First-principles data

Q: What does DFT-r2SCAN give for orthorhombic LuTaO4 (lutetium tantalate) (Cmc2_1)?
A: The calculated lowest direct bandgap is 4.346 eV.

Q: What does B3PW91 give for orthorhombic Al2 As3 Ga1 (Imm2) (at 2 GPa)?
A: The calculated lowest direct bandgap is 2.778 eV.

Task: estimate the HISS+SOC result for tetragonal Li3NbO4 (lithium orthoniobate) (I4/mmm) (at 4.5 GPa).
Answer: calculated lowest direct bandgap 3.459 eV

Q: What does SCAN0 give for rhombohedral Na1 Sb1 Se2 (R-3m)?
A: The calculated lowest direct bandgap is 2.166 eV.
When Na1 Sb1 Se2 (Fm-3m) is measured, the band gap is 1.3 eV (298 K, approximate).

Q: What does DFT-PBEsol give for tetragonal Al2 As1 Cu1 S2 (I-4m2)?
A: The calculated lowest direct bandgap is 0.873 eV.

Q: What does DFT-r2SCAN give for NaCdPO4 (I-4) (+3% biaxial strain in the (100) plane, other dimensions held)?
A: The calculated lowest direct bandgap is 3.977 eV.

Task: estimate the DFT-HSE06 result for tetragonal ordered MgSn0.5Si0.5N2 (I-42m) (-1.5% uniaxial strain along [100]).
Answer: calculated lowest direct bandgap 3.212 eV

Q: What does DFT-PBEsol give for zincblende beryllium selenide (F-43m) (at 10 GPa)?
A: The calculated lowest direct bandgap is 4.881 eV.
Experimentally, BeSe (zincblende, F-43m) at ambient pressure has a smallest direct gap of 5.5 eV (direct gap at zone centre).

Task: estimate the HISS result for chalcopyrite copper indium telluride.
Answer: calculated lowest direct bandgap 1.482 eV
In experiments on CuInTe2 (I-42d), the band gap is 0.95 eV.

Q: What does BLYP give for ZnGeN2 (R-3m) (+2% biaxial strain in the (10-10) plane, other dimensions held)?
A: The calculated lowest direct bandgap is 0.791 eV.
In experiments on unstrained ZnGeN2 (Pna21), the band gap is 3.4 eV (photoluminescence).

Q: What does DFT-HSE06 give for wurtzite InAs (P63mc) (-1.6% uniaxial strain along [0001])?
A: The calculated lowest direct bandgap is 0.532 eV.
In the lab, InAs (wurtzite, P63mc) shows a band gap of 0.48 eV (nanostructure, 10 K, polarized photocurrent spectroscopy).

Task: estimate the DFT-PBEsol result for KO (P42/mnm).
Answer: calculated lowest direct bandgap 1.807 eV

Q: What does GW (G0W0 from HSE06) give for tetragonal Hg2 In3 Na3 Te8 (P-4)?
A: The calculated lowest direct bandgap is 1.553 eV.

Task: estimate the evGW0@r2SCAN result for palmierite-type Ba3Nb2O8.
Answer: calculated lowest direct bandgap 6.381 eV

Q: What does DFT (LDA) give for Sr2Zn2OSe2F2 (I4/mmm) (on the lattice of Ba2Zn2OSe2F2)?
A: The calculated lowest direct bandgap is 1.955 eV.

Q: What does evGW0@r2SCAN give for B7N4P3 (I-4m2)?
A: The calculated lowest direct bandgap is 1.748 eV.

Task: estimate the DD-RSH-CAM result for RbNaTeCl6 (P312) (-3.6% uniaxial strain along [1-100]).
Answer: calculated lowest direct bandgap 5.508 eV

Task: estimate the r2SCAN+rVV10 result for trigonal Co1 Cs2 F1 S2 (P-3m1) (+2.25% uniaxial strain along [0001]).
Answer: calculated lowest direct bandgap 1.459 eV

Q: What does DFT-PBEsol give for Li2MgZnN2 (R3m)?
A: The calculated lowest direct bandgap is 1.429 eV.

Q: What does r2SCAN+rVV10 give for GaAl3P2Sb2 (R3m) (+2.4% shear strain between [11-20] and [1-100]) (remark: doubtful: the gap is so narrow that the bands may be crossed or inverted)?
A: The calculated lowest direct bandgap is 0.041 eV.

Task: estimate the DFT-HSE06 result for tetragonal Cd2 Se3 Zn1 (I-4m2).
Answer: calculated lowest direct bandgap 1.689 eV
As measured, Cd2 Se3 Zn1 (alloy, P63mc) has a band gap of 1.99 eV (295 K, photoluminescence).

Task: estimate the DFT-HSE06 result for tetragonal Cd1 Cl2 F2 Rb2 (I4/mmm) (at 4.5 GPa).
Answer: calculated lowest direct bandgap 5.840 eV

Q: What does PBE0 give for α-Al4SiC4 (+3% uniaxial strain along [1-100])?
A: The calculated lowest direct bandgap is 3.226 eV, the strain-induced change in total energy is 10.22 meV per atom and the applied uniaxial stress (σ > 0 for tension) is 9.680 GPa.
As measured, unstrained Al4SiC4 (hexagonal wurtzite-type Al4SiC4, P63mc) has a smallest direct gap of 3.2 eV (phase modulated spectroscopic ellipsometry).

Task: estimate the WC result for cubic Cl2 Hg3 Te2 (I2_13).
Answer: calculated lowest direct bandgap 2.066 eV
When Cl2 Hg3 Te2 (I213) is measured, the smallest direct gap is 2.82 eV (295 K, absorption edge).

Q: What does DFT-HSE06 give for rhombohedral Al2 B3 P2 Sb3 (R3m)?
A: The calculated lowest direct bandgap is 2.074 eV and the directionally averaged hole effective mass (harmonic mean) is 0.293 mₑ.

Q: What does PBEsol0 give for Sc3TaO7 (C2221)?
A: The calculated lowest direct bandgap is 5.945 eV.

Q: What does optB88-vdW give for RbNa2TaSe4 (I-42m) (at 2 GPa)?
A: The calculated lowest direct bandgap is 1.941 eV.

Task: estimate the DD-r2SCANH result for K2LiScI2Br4 (I4/m) (+1.5% biaxial strain in the (110) plane).
Answer: calculated lowest direct bandgap 5.516 eV

Task: estimate the DFT-HSE06 result for monoclinic Ca2 Ga1 Sc3 Te8 (Pm).
Answer: calculated lowest direct bandgap 1.507 eV

Task: estimate the r2SCAN+rVV10 result for orthorhombic Cu2 S2 Se2 Ti1 Zn1 (Fmm2).
Answer: calculated lowest direct bandgap 0.812 eV

Task: estimate the HISS result for rhombohedral Ag1 F6 Na1 (R-3).
Answer: calculated lowest direct bandgap 4.546 eV

Task: estimate the HSE06+D3(BJ) result for 2H-WS2 (P63/mmc).
Answer: calculated lowest direct bandgap 2.247 eV
In experiments on it, the smallest direct gap is 1.97 eV (spectroscopic ellipsometry).